| crystal | space group | case | theory | remark | volume [Å³ per atom] | experiment |
|---|---|---|---|---|---|---|
| fcc titanium | - | - | GFN1-xTB (tight binding) | - | 18.3 | Ti (P63/mmc): volume = 17.66 Å³/atom (diffraction) |
| Y4As2Te3 | P-6m2, #187 | - | DFT-LDA | - | 29.5 | - |
| TmFe6Ge4Si2 | Cmcm, #63 | - | GGA-PBE | - | 13.5 | - |
| NiAs-type molybdenum mononitride | - | uniaxial strain ε = +1.5% along [0001] | GGA-PBEsol | - | 9.8 | unstrained MoN (P63mc): volume = 10.01 Å³/atom (diffraction) |
| Pd2Ni2GeSi3 | Pm, #6 | - | SevenNet-0 (machine-learned potential) | doubtful: it relaxed to a cell whose proportions differ from the given one's by over 8% | 13.9 | - |
| Sc2InAlO6 | R3, #146 | R3-type order, 100% pairs of dissimilar atoms | MACE-MPA-0+D3(BJ) (machine-learned potential) | - | 11.2 | - |
| Ca2BiTaO6 | P4/mmm, #123 | - | GGA-PBE | - | 15.3 | - |
| Cs4ZnCl6 | Im-3m, #229 | uniaxial strain ε = -1.5% along [001] | PET-OMat-S (machine-learned potential) | - | 43.2 | - |
| Ga4SeS3 | P3m1 | - | PBE+D3(BJ) | - | 22.2 | - |
| TiWO5 | I4mm, #107 | - | DFT-LDA | - | 17.1 | - |
| AlBP2 | P-6m2, #187 | - | PBE+D3(BJ) | - | 23.0 | - |
| NbBiBr | P3m1, #156 | - | PBE+D3(BJ) | - | 24.2 | - |
| Ag2In | Cm, #8 | under biaxial strain of +1.2% in the (001) plane | DFT-LDA | - | 18.1 | - |
| wurtzite AlN | P63mc | - | GGA-PBEsol | - | 10.5 | volume = 10.43 Å³/atom (diffraction) |
| Sr2ZnTeO6 | I4/m | - | MACE-MPA-0 (machine-learned potential) | - | 13.1 | - |
| PtNi3Ge4 | Pm, #6 | - | SevenNet-l3i5 (machine-learned potential) | - | 14.5 | - |
| cubic perovskite BaNbO3 | Pm-3m, #221 | uniaxial strain ε = +1.5% along [110] | GGA-PBE | - | 14.1 | unstrained BaNbO3 (Pm-3m): volume = 13.18 Å³/atom (diffraction) |
| InBPSb | P3m1 | - | DFT-LDA | - | 19.7 | - |
| PbSi5C5Sn | P3m1, #156 | under biaxial strain of -0.8% in the (0001) plane | rev-vdW-DF2 | - | 13.5 | - |
| RbLaHf2O6 | P4/mmm | - | WC | - | 13.8 | - |
| CrMoO6 | P4/mmm, #123 | under 7.5 GPa | GGA-PBEsol | doubtful | 12.2 | - |
| W2AlN | P6_3/mmc, #194 | under biaxial strain of -2% in the (11-20) plane | GGA-PBE | - | 12.7 | - |
| Mg2Zn2S3Se | Amm2, #38 | under biaxial strain of +2% in the (100) plane | PET-OMat-S+D3(BJ) (machine-learned potential) | - | 22.2 | - |
| In4NPSb2 | R3m, #160 | - | GGA-PBEsol | - | 26.9 | - |